| Crystal | Space group | System | Functional | Remark | Result | observed |
|---|---|---|---|---|---|---|
| ZrTiFeNiSb2 | I212121 | - | HSE | - | calculated minimum vertical gap between the valence and conduction bands 1.46 eV; bandgap calculated with spin–orbit coupling (SOC) 0.95 eV | - |
| MgSeO3·3H2O | P2_13, No. 198 | - | r²SCAN | - | shear elastic modulus 19 GPa; E 49 GPa | - |
| Ta2C | P6_3mc, No. 186 | - | r²SCAN | - | V/N 13.8 Å3/atom | Ta2C (P-3m1): volume = 13.77 Å³/atom (293 K, diffraction) |
| Sc4Hf3Zr2C6N2HF | R3m, No. 160 | - | r²SCAN | - | area-averaged γ of the equilibrium crystal shape (ECS) 0.62 J m-2; fraction of the Wulff shape covered by the predominant {hkl} family 73 %; degree of flatness of the equilibrium particle shape 6.34; elongation of the equilibrium crystal shape 1; sphericity of the equilibrium crystal shape 0.52; formation energy ΔEf for a 5 nm crystallite -1.330 eV per atom | - |
| Ni13Fe2Te | P4/mmm, No. 123 | - | r²SCAN | - | maximum atomic magnetic moment μ_max 3.20 μB; saturation magnetization 0.94 T; absolute spin polarisation at the Fermi level 74 %; E(lowest non-FM order) − E(FM) 35 meV per magnetic atom | - |
| NaLaMgTeO6 | P21 | (10-1) surface | r²SCAN | - | γ_surf 1.20 J m-2 | - |
| Sr2MnGeO6 | Fm-3m | - | r²SCAN+rVV10 | - | E(lowest non-FM order) − E(FM) -19 meV per magnetic atom | - |
| NiHf | Pnma, No. 62 | (211) facet, spin-unpolarized | r²SCAN | - | vacuum work function 3.98 eV | - |
| Sr4ON | P2/m, No. 10 | - | r²SCAN | - | incompressibility 36 GPa | - |
| Ni2MgO4 | Cccm, No. 66 | - | r²SCAN+U | - | E_f -1.59 eV per atom | - |
| PtK2GeTe4 | I4/mcm, No. 140 | - | a learned potential, on a structure that the potential relaxed and DFT didn't | - | MLIP-relaxed volume (no DFT relaxation) 31.08 Å3/atom; formation energy from a machine-learning potential on its own relaxed structure without DFT relaxation -0.631 eV per atom; ML-potential decomposition energy (negative if stable, structure relaxed by the potential and not by DFT) 78 meV/atom | - |
| Cs2Li6HfTe6 | R-3 | - | r²SCAN+rVV10 | - | V/N 33.8 Å3/atom | - |
| TlNb3O8 | Cmm2 | - | r²SCAN | - | incompressibility 144 GPa | - |
| Fe13O20 | I4_1/a, No. 88 | - | r²SCAN+U | - | V/N 11.0 Å3/atom | - |
| Cd2PmF7 | I4/m, No. 87 | - | r²SCAN+rVV10 | - | incompressibility 107 GPa | - |
| CaCdO2 | Fd-3m | La on Ca's site | a hydrogen-like model (on r²SCAN's band mass) | a hydrogen-like estimate | HSE06 lanthanum donor ionization energy 0.02 eV; ionisation energy of the defect's deepest level with respect to the nearer band edge (HSE06) 0.02 eV | - |
| Nb6Ba5O18 | P4/mmm, No. 123 | - | r²SCAN | - | E_f -3.12 eV per atom | - |
| Y4Al4O11 | P1 | (11-2) surface | r²SCAN | - | γ_surf 1.53 J m-2 | - |
| Ti4ScN5 | Immm, No. 71 | - | r²SCAN | - | net magnetization 0.00 Bohr magnetons per atom | - |
| Cd10P2O4S9F4 | P-4, No. 81 | - | r²SCAN+rVV10 | - | E_f -1.40 eV per atom | - |
| Sc2CsSi2Te2 | P-3m1, No. 164 | - | r²SCAN | - | V/N 26.7 Å3/atom | - |
| AgAu2NbTe4 | P-42m | - | r²SCAN+rVV10 | - | V/N 30.6 Å3/atom | - |
| InNiLaH2 | Amm2, No. 38 | - | r²SCAN | - | density 7.06 g/cm^3; E_hull (compound itself excluded from the hull) 57 meV/atom; cohesive energy (E_coh) 3.62 eV per atom; electronic density of states at the Fermi level N(EF) 0.29 per eV per atom | - |
| AlNa3Te3 | Pnma, No. 62 | - | r²SCAN+rVV10 | - | density 3.89 g/cm^3; cohesive energy (E_coh) 3.05 eV per atom | - |